DFT results

Within GW (G₀W₀@PBEsol), post-perovskite CaSnO3 (-2% uniaxial deformation along [100]) is found to have a calculated minimum direct band gap of 4.478 eV. monoclinic Ac1 K2 La1 Se4 (P2/m) was studied in DFT-r2SCAN, where its average volume per atom equals 34 A^3/atom. Within DFT (LDA), tetragonal Pt2 Si2 Y1 (I4/mmm) is found to have a density of states N(E) averaged over approximately E_F ± 0.2 eV of 0.604 states/eV per atom. Within DFT-HSE06, rhombohedral ordered PbSe0.5Te0.5 (R-3m) (+3% biaxial strain in (0001), no Poisson relaxation) is found to have a calculated minimum direct band gap of 1.099 eV, an elastic strain energy of 17.38 meV per atom and an avg. in-plane stress (+ = tension) of 2.731 GPa. In the lab, unstrained PbSe0.5Te0.5 (alloy, Fm-3m) shows a band gap of 0.3 eV (300 K, optical gap). rhombohedral Al1 N4 Sc2 Y1 (R-3m) (under 3 GPa pressure) was studied in DFT-PBEsol, where its average volume per atom equals 11 A^3/atom. SnSiO4 (P2/c) was studied in DFT-PBEsol, where its ε_s equals 13. trigonal ordered GaTe0.125Se0.875 (P3m1) (+0.75% uniaxial deformation along [11-20]) was studied in rVV10, where its average volume per atom equals 27 A^3/atom. Within DFT-PBEsol, cubic ordered Zr0.5Hf0.5V2 (F-43m) is found to have a softest optical mode frequency at q = 0 (negative if unstable) of 93.31 cm⁻¹. Within r2SCAN+rVV10, orthorhombic Co1 Si2 Zr2 (Immm) is found to have an E_f of -0.9 eV per atom. HfSiSe (P4/nmm) (on the lattice of HfGeSe) was studied in DFT-PBEsol, where its avg. NN distance r_NN equals 2.716 Å and its avg. NN distance at the Si site (8 neighbors) equals 2.693 Å. trigonal Ge1 Hf3 Sn2 (P3m1) was studied in DFT-r2SCAN, where its calculated density equals 9.361 g/cc, its avg. NN distance r_NN equals 2.759 Å, its length of lattice vector a equals 3.857 Å, its cell parameter along the c axis equals 11.64 Å and its avg. NN distance at the Hf site (4 neighbors) equals 2.794 Å. rhombohedral Ba3 O9 Sc4 (R3) (cell parameters taken from Ba3Lu4O9) was studied in r2SCAN0, where its calculated E_g equals 5.8 eV. rhombohedral F6 Pb1 Pt1 (R-3) (cell parameters taken from PdPbF6) was studied in N12, where its one-third of the trace of the high-frequency dielectric tensor equals 3.129 and its isotropically averaged refractive index n(λ → ∞) equals 1.769. Within SCAN0, tetragonal Cd2 Ge1 P4 Sn1 (I-4) is found to have an average volume per atom of 24 A^3/atom. Within HISS, Ti2RhN (R-3m) is found to have an average volume per atom of 12 A^3/atom. hexagonal Al2 Fe1 Si1 (P63/mmc) was studied in DFT-PBEsol, where its length of lattice vector a equals 3.978 Å, its cell parameter along the c axis equals 7.659 Å, its calculated density equals 4.363 g/cc and its avg. NN distance r_NN equals 2.413 Å. Within MN15-L, hexagonal B1 C1 K1 (P-6m2) is found to have a calculated minimum direct band gap of 1.318 eV. Within TM, TiPd2 (Immm) is found to have an average volume per atom of 15 A^3/atom. Within optPBE-vdW, tetragonal Al1 Ni1 Pt2 (P4/mmm) is found to have an average volume per atom of 14 A^3/atom. Within DFT-r2SCAN, MgPtPd2 (P4/mmm) is found to have an E_f of -0.5 eV per atom. trigonal As3 Ga3 In1 Sb1 (P3m1) was studied in DFT (LDA), where its bulk modulus B equals 63 GPa. Within HSE06+D3(BJ), rhombohedral Hf1 Te2 (R-3m) is found to have an average volume per atom of 29 A^3/atom. Within DFT-HSE06, rhombohedral Ga1 N4 Sc1 Y2 (R3m) (cell parameters taken from Y2ScInN4) is found to have a calculated minimum direct band gap of 2.503 eV. Within DFT-r2SCAN, tetragonal Ir2 La1 Ti2 (I4/mmm) is found to have an E_f of -0.9 eV per atom.